compound & space group & system & functional & remark & result & experiment \\
\hline
InGa$_{3}$TeSe$_{3}$ & #156 & [1$\bar{1}$00]–[11$\bar{2}$0] shear strain: +1.2% & PBE+D3(BJ) & doubtful: the gap is so narrow that the bands may be inverted & mean electron effective mass 0.07 electron masses & - \\
In2Ga2PSb3 & Amm2 & - & DFT-PBE & - & volume 31.0 Å³ per atom & - \\
PtAuSn$_{8}$ & #21 & (010) plane strained biaxially by -1.2% & DFT-PBE & doubtful & density of states within about 0.2 eV of the Fermi level 0.457 states/eV per atom & - \\
Ba2GdSbO6 & Fm-3m & - & MACE-MPA-0+D3(BJ) (machine-learned potential) & - & bulk modulus 128 GPa & - \\
TiIn$_{3}$O$_{6}$ & #146 & - & SevenNet-l3i5 (machine-learned potential) & - & elastic constant C44 47.15 GPa & - \\
Ba$_{2}$BiVO$_{6}$ & #123 & - & DFT-r2SCAN & - & net magnetic moment 0.08 μB per atom & - \\
YInAlN$_{3}$ & #164 & P$\bar{3}$m1 configuration, 33% heteroatomic pairs & PET-OMAD-S (machine-learned potential) & - & bulk modulus 184 GPa & - \\
alpha-CsPbI$_{3}$ & #221 & at p = 2 GPa & PET-OMAD-S+D3(BJ) (machine-learned potential) & - & volume 42.6 Å³ per atom & CsPbI3 (Pnma) at ambient pressure: volume 44.51 Å³/atom (295 K, diffraction) \\
MgZnO2 & P4/mmm & +1% uniaxial strain along [100] & DFT (LDA) & doubtful & hole mass (harmonic mean over directions) 0.733 m_e & - \\
IrCuAl & #216 & - & DFT-PBEsol & - & density 10.51 g/cm³; mean distance to the nearest neighbour 2.439 Å; lattice constant a 5.632 Å; mean distance from the Ir site to its 4 nearest neighbours 2.439 Å & - \\
BaSrTi2O6 & P4/mmm & -1.2% uniaxial strain along [100] & DFT-PBEsol & - & volume 12.1 Å³ per atom & - \\
Ta3Si & P42/n & - & DFT-PBEsol & - & volume 16.5 Å³ per atom & - \\
GeBi$_{2}$Te$_{4}$ & - & 2D sheet & PET-OMat-S (machine-learned potential) & without LO-TO splitting & highest zone-center phonon frequency 149 cm⁻¹ & - \\
Tl$_{6}$NbAsSe$_{8}$ & #215 & (001) plane strained biaxially by -2% & HSE06@PBE & - & calculated band gap 1.27 eV & - \\
Ga2AlPAs2 & P3m1 & +1.5% biaxial strain in the (11-20) plane & DFT-r2SCAN & - & lowest optical phonon at the zone centre (negative if imaginary) 61.56 cm⁻¹ & - \\
BaTiO$_{3}$ & #6 & (001) plane strained biaxially by +1% & DFT-PBE & - & energy relative to the unstrained cell 1.621 meV/atom; mean in-plane stress, positive in tension 0.718 GPa & - \\